* Ga₃BN₂As₂ (Cm), neutral nitrogen on the boron site, relative to the pure elements, supercell of 32 atoms: DFT-PBEsol defect formation enthalpy ΔHf 3.37 eV
* ilmenite-type ZnTiO3 (R-3), Mo substituting for Ti, 1 in 8: r2SCAN+rVV10 substitution energy 4.93 eV
* C15 TaV₂ (Fd3̄m), substitutional cadmium on the vanadium site, 1 out of 16: DFT-r2SCAN lattice parameter a 7.144 Å, mean dopant–neighbour distance over the 6 closest atoms 2.624 Å, lattice volume change on a per-atom basis 1.736 %
* ordered Mg₀.₈Zn₀.₂Se(112̄0) surface (R3m), 4.1 Å thick layer: DFT-PBEsol ionization energy 6.15 eV
* ScZnGaO₄ (R3m), substitutional fluorine on the oxygen site (next to 3 Sc and 1 Zn), 1 out of 16: DFT-r2SCAN lattice parameter a 3.304 Å, lattice parameter c 25.78 Å, mean dopant–neighbour distance over the 4 closest atoms 2.273 Å, lattice volume change on a per-atom basis 2.266 %
* BaSrIn (F-43m), (110) surface, 14.4 Å film: DFT (LDA) mean density of states in a window of roughly ±0.2 eV centred on EF 1.471 states/eV per atom
* LiAg₃Bi₄Zr₂O₈Se₄ (C222): MACE-MPA-0 (machine-learned potential) cell volume per atom 16.6 Å³/atom
* YScO3 (R-3), neutral Sc vacancy, 40-atom cell: DFT-r2SCAN avg. 1NN radial relaxation around the defect (+ outward, − inward) 0.288 Å, maximum host-atom displacement 0.410 Å
* Pt₄Cu (R3̄m): MEAM (force field) cell volume per atom 14.6 Å³/atom
* CaAu₄Ag₂(101) surface (I4/mmm), 8.5 Å thick layer: DFT-r2SCAN γ_surf 0.93 J/m^2
* ZnHfN₂(112̄0) surface (R3̄m), 5.0 Å thick layer: DFT-PBEsol calculated minimum direct energy gap 1.103 eV
* ordered In₁.₅Al₂.₅N₃P (P3m1), substitutional germanium on the aluminum site (site 2 of 5), 1 out of 15: AM05 mean density of states in a window of roughly ±0.4 eV centred on EF 0.093 states/eV per atom
* ordered Mg₀.₄Hg₀.₂Zn₀.₄Te (Imm2), neutral native mercury interstitial, relative to the pure elements, supercell of 30 atoms: DFT-PBEsol defect formation enthalpy ΔHf 1.13 eV
* NbPt₂ (Fmmm): DFT-r2SCAN mass per unit volume 16.47 g/cm^3, nearest-neighbor distance averaged over all atoms 2.749 Å, Nb–neighbour distance averaged over the 10 closest atoms 2.782 Å
* Ta₂Mo₉(100) surface (P1̄), 15.5 Å thick layer: DFT-r2SCAN calculated energy band gap 0.00 eV
* ZrIrIn5 (P4/mmm), neutral Ir vacancy, 28-atom cell: rev-vdW-DF2 mean density of states in a window of roughly ±0.4 eV centred on EF 0.468 states/eV per atom
* alpha-magnesium sesquicarbide: DFT-HSE06 lattice parameter a 5.265 Å, lattice parameter b 6.399 Å, lattice parameter c 3.720 Å, mass per unit volume 2.243 g/cm^3, nearest-neighbor distance averaged over all atoms 1.668 Å, shortest interatomic contact 1.319 Å [measured: a = 5.279 Å (powder X-ray diffraction, on the paper's own axes), density = 2.204 g/cm³ (X-ray)]
* Au₂InBi (P6̄m2): DFT-HSE06 (remark: doubtful) ΔE_mix vs. P63/mmc AuBi and P63/mmc AuIn 4.618 meV/atom
* PVS₄ (C2/m), 2D sheet, layer number N = 1: r2SCAN+D3(BJ) largest on-site spin moment 1.800 μ_B
* Ti₃AlC (Cmcm), neutral native aluminum interstitial, relative to the pure elements, supercell of 30 atoms: DFT-PBEsol defect formation enthalpy ΔHf 2.82 eV
* ordered In₀.₂₅Al₀.₇₅Sb (I4̄2m), neutral aluminum monovacancy (site 1 of 2), relative to the pure elements, supercell of 32 atoms: DFT-HSE06 (remark: doubtful: it includes the strain energy of another functional's geometry) defect formation enthalpy ΔHf 3.34 eV
* LaNiSiN (P4/nmm), substitutional oxygen on the nitrogen site, 1 out of 8: DFT-HSE06 substitution energy -2.64 eV
* Sc3Pd2Zn (P4/mmm), (110) surface, 9.3 Å film: DFT-PBEsol mean density of states in a window of roughly ±0.2 eV centred on EF 0.792 states/eV per atom
* Sr₂CaCu₃O₆ (C2/m): DFT-r2SCAN mean density of states in a window of roughly ±0.4 eV centred on EF 0.182 states/eV per atom, Voigt–Reuss–Hill shear modulus 72.91 GPa, E_Hill 183.6 GPa, ΔE_mix vs. P4/mmm SrCuO₂ and P4/mmm CaCuO₂ 9.118 meV/atom, Poisson's ratio from the Hill-averaged bulk and shear moduli 0.259, longitudinal sound velocity vl (polycrystalline) 6.391 km s⁻¹